According to r²SCAN, B<sub>4</sub>ReU (Pbam) (NSP calculation) has a cell volume per atom of 10 Å³/atom.
At the r2SCAN+rVV10 level, Be<sub>3</sub>H<sub>7</sub>Rb (P3m1) shows a cell volume per atom of 11 Å³/atom.
At the r2SCAN+rVV10 level, InPdSr (Pnma) shows a cell volume per atom of 24 Å³/atom.
According to r²SCAN, CdGd<sub>3</sub>N (Pm-3m) has a cell volume per atom of 23 Å³/atom.
At the r²SCAN level, Ga<sub>6</sub>Mg<sub>2</sub>Sr<sub>3</sub>Zn<sub>4</sub> (I4/mmm) shows a cell volume per atom of 21 Å³/atom.
At the r2SCAN+U level, F<sub>4</sub>Li<sub>2</sub>Mn (C2/m) shows a cell volume per atom of 11 Å³/atom.
According to r2SCAN+D4, F<sub>5</sub>P (P6<sub>3</sub>/mmc) has a cell volume per atom of 13 Å³/atom.
Experimentally, Mn3O4 (I41/amd) has a volume of 11.22 Å³/atom (diffraction). At the r2SCAN+U level, Mn<sub>3</sub>O<sub>4</sub> (Pbam) shows a cell volume per atom of 10 Å³/atom.